Simulation summary

Task: estimate the TASK result for stillwellite-type strontium borophosphate.
Answer: calculated largest Eg near the Fermi energy 8.249 eV and calculated ε(lowest unoccupied) − ε(highest occupied) 8.249 eV

Q: What does DFT-r2SCAN give for Hf_{Ba} in rhombohedral TaLaBa2O6 [R-3, no. 148] (12.5% Hf-doped)?
A: The calculated largest Eg near the Fermi energy is 3.568 eV and the calculated ε(lowest unoccupied) − ε(highest occupied) is 0.577 eV.

Task: estimate the DFT-HSE06 result for Nb_{Si} in wurtzite-stannite copper zinc silicon selenide (sublattice concentration 1/4).
Answer: calculated largest Eg near the Fermi energy 1.295 eV, calculated ε(lowest unoccupied) − ε(highest occupied) 1.295 eV, cell spin magnetic moment 1 μ_B and maximum atom-resolved spin moment 0.721 μ_B
In the lab, Cu2ZnSiSe4 (Pmn21) shows a band gap of 2.35 eV (roughly, a direct gap, at room temperature, by electrolyte electroreflectance, on a single crystal).

Task: estimate the DFT-HSE06 result for tetragonal lithium hexafluorostannate (Li2SnF6) [P4_2/mnm, no. 136].
Answer: calculated largest Eg near the Fermi energy 7.588 eV and calculated ε(lowest unoccupied) − ε(highest occupied) 7.588 eV

Q: What does WC give for N substituting for O (site 4 of 4) in MgO8Cl2 [P21/c] (1 in 32)?
A: The calculated largest Eg near the Fermi energy is 4.243 eV and the calculated ε(lowest unoccupied) − ε(highest occupied) is 0.633 eV.

Task: estimate the PBE0 result for V_{Se}⁰ (site 1 of 2) in orthorhombic FeCu2SiSe4 [Fmm2, no. 42] (32-atom simulation cell).
Answer: calculated largest Eg near the Fermi energy 1.677 eV, calculated ε(lowest unoccupied) − ε(highest occupied) 1.677 eV, cell spin magnetic moment 0.000 μ_B and maximum atom-resolved spin moment 3.505 μ_B

Task: estimate the rev-vdW-DF2 result for V_{Ti}⁰ (next to 6 Ge, 3 Ni and 1 Pt) in trigonal NiPt2Ti3Ge3 [P3m1, no. 156] (36-atom simulation cell).
Answer: calculated largest Eg near the Fermi energy 0.688 eV and calculated ε(lowest unoccupied) − ε(highest occupied) 0.000 eV

Task: estimate the DFT-PBEsol result for Li_{i}⁰ in monoclinic Ga2HgS2Se2 [C2, no. 5] (35-atom simulation cell).
Answer: calculated largest Eg near the Fermi energy 1.185 eV and calculated ε(lowest unoccupied) − ε(highest occupied) 0.000 eV